{"compound": "Ge₂SiTi₃", "space_group": "No. 194", "method": "PET-MAD-S 1.6 (machine-learned potential)", "bulk modulus [GPa]": 112}
{"compound": "BiCdLi", "space_group": "No. 216", "system": "with the lattice vectors of LiMgBi", "method": "PET-OMat-S (machine-learned potential)", "bulk modulus [GPa]": 40}
{"compound": "rock salt SeSn", "experiment": "SeSn (GeS-type orthorhombic (Phase I), Pnma): bulk modulus 39.8 GPa (powder, 300 K, EOS fit to synchrotron XRD P-V data)", "method": "SCAN", "bulk modulus [GPa]": 54}
{"compound": "rock salt InN", "space_group": "No. 225", "experiment": "bulk modulus 163 GPa (rock-salt, high-pressure phase, zero-pressure value, energy-dispersive XRD)", "method": "r2SCAN", "bulk modulus [GPa]": 186}
{"compound": "B₂C₂HgLi", "space_group": "No. 164", "method": "MACE-MPA-0 (machine-learned potential)", "remark": "doubtful: it relaxed to a cell whose proportions differ from the given one's by over 8%", "bulk modulus [GPa]": 96}
{"compound": "Ga₂PtRu", "space_group": "No. 123", "method": "PET-OMat-S (machine-learned potential)", "bulk modulus [GPa]": 182}
{"compound": "CaTiO2S", "space_group": "P4/mmm", "method": "PBE", "bulk modulus [GPa]": 119}
{"compound": "InP", "space_group": "P-6m2", "experiment": "InP (F-43m): bulk modulus 71 GPa (from measured elastic constants)", "method": "vdW-DF-cx", "bulk modulus [GPa]": 64}
{"compound": "GaTi₃", "space_group": "No. 139", "method": "PET-OMat-S (machine-learned potential)", "bulk modulus [GPa]": 113}
{"compound": "AlO₃Y", "space_group": "No. 160", "experiment": "AlO3Y (Pnma): bulk modulus 204 GPa (room-temperature measured value quoted from Poirier)", "method": "PBEsol", "bulk modulus [GPa]": 182}
{"compound": "Rb", "space_group": "Im-3m", "experiment": "bulk modulus 2.6 GPa (cubic, 298 K)", "method": "PBEsol", "bulk modulus [GPa]": 3}
{"compound": "C₃NbSi₂", "space_group": "No. 156", "method": "MACE-MPA-0 (machine-learned potential)", "bulk modulus [GPa]": 165}
{"compound": "Ge₃N₈Si₃", "space_group": "No. 5", "method": "PET-OMAD-S (machine-learned potential)", "bulk modulus [GPa]": 221}
{"compound": "Al₃As₂P", "space_group": "No. 156", "method": "PET-OMat-S (machine-learned potential)", "bulk modulus [GPa]": 72}
{"compound": "As₂CoFeNa₂", "space_group": "No. 115", "method": "PET-OMat-S (machine-learned potential)", "bulk modulus [GPa]": 44}
{"compound": "In5AlP6", "space_group": "Cm", "method": "MACE-MPA-0 (machine-learned potential)", "bulk modulus [GPa]": 73}
{"compound": "face-centered cubic Ru", "experiment": "Ru (hcp, P63/mmc): bulk modulus 320.8 GPa", "method": "MACE-MPA-0 (machine-learned potential)", "bulk modulus [GPa]": 322}
{"compound": "SSeSn", "space_group": "No. 160", "method": "PBE", "bulk modulus [GPa]": 34}
{"compound": "Ge₄Si₃Ta", "space_group": "No. 115", "method": "GFN1-xTB (tight binding)", "bulk modulus [GPa]": 78}
{"compound": "CdPd", "space_group": "No. 187", "system": "with the lattice vectors of AgCd", "method": "revPBE", "bulk modulus [GPa]": 53}
{"compound": "GaIn₃Se₄", "space_group": "No. 65", "method": "PBEsol", "bulk modulus [GPa]": 53}
{"compound": "Al", "space_group": "Fm-3m", "system": "started as fcc", "experiment": "bulk modulus 75.2 GPa", "method": "PET-MAD-S 1.6 (machine-learned potential)", "bulk modulus [GPa]": 83}
{"compound": "SnGe", "space_group": "F-43m", "method": "MACE-MPA-0 (machine-learned potential)", "bulk modulus [GPa]": 52}
{"compound": "AsCd₂Cl", "space_group": "No. 156", "method": "PBEsol", "bulk modulus [GPa]": 33}